Calculated properties

With GGA-PBEsol, we obtain for Fe5 Mn2 Pd3 (P2/m, #10) (remark: doubtful) a net moment of 0.92 μB/atom.

Calculations on Co3 Ga1 (Pm-3m, #221) ((001) biaxial strain, ε = +1%) with PBEsol+SOC yield a net moment of 0.98 μB/atom.

With MS0, we obtain for Mn1 Sb4 Se8 (R-3m, #166) ((0001) biaxial strain, ε = +0.8%) a net moment of 0.31 μB/atom.

With GGA-PBEsol, we obtain for Ce1 Ge1 Zn1 (P6_3/mmc, #194) a net moment of 0.20 μB/atom.

When unstrained Co0.75Mn0.25 (alloy, Fm-3m) is measured, the saturation moment per atom is 0.5 μB (magnetisation). Calculations on MnCo3 (P-6m2) (on the lattice of WCo3) with GGA-PBEsol yield a net moment of 2.00 μB/atom.

With DFT-LDA, we obtain for L12 Fe3Ga (Pm-3m, #221) (uniaxially strained by -1% along [110]) a net moment of 1.69 μB/atom.

Calculations on Al1 Co1 Ni5 (I4mm, #107) with GGA-PBEsol yield a net moment of 0.53 μB/atom.

Calculations on Br6 Cd1 Cr1 In1 (P312, #149) with DFT-LDA yield a net moment of 0.33 μB/atom.

With GGA-PBEsol, we obtain for Ir1 O12 Y6 (R-3, #148) (uniaxially strained by +1.5% along [0001]) a net moment of 0.16 μB/atom.

Calculations on Al2 Co1 O6 Sr2 (C2/m, #12) with PBEsol+SOC yield a net moment of 0.27 μB/atom.

Calculations on Co1 Ge1 La1 (P4/nmm, #129) ((001) biaxial strain, ε = -1.5%) with HSE yield a net moment of 0.15 μB/atom.

Calculations on Mn3 Se2 Sn2 (R-3m, #166) (alternating spin-up and spin-down (0001) planes) with HSE yield a net moment of 0.00 μB/atom.